First-principles data

compound; symmetry; functional; remark; result; measured
Na4Se3S; P3m1; MACE-MPA-0 (machine-learned potential); -; lowest optical phonon at the zone centre (negative if imaginary) 37.26 cm⁻¹; -
Na2YInO4; P2/m; WC; doubtful; hole mass (harmonic mean over directions) 1.192 m_e; -
GeS2; Fdd2, No. 43; B3LYP; -; calculated smallest direct gap 4.016 eV; -
O5Ta2; Cmmm, No. 65; rMGGAC; -; calculated smallest direct gap 3.438 eV; O5Ta2 (Amm2): band gap = 4.0 eV (powder, diffuse reflectance)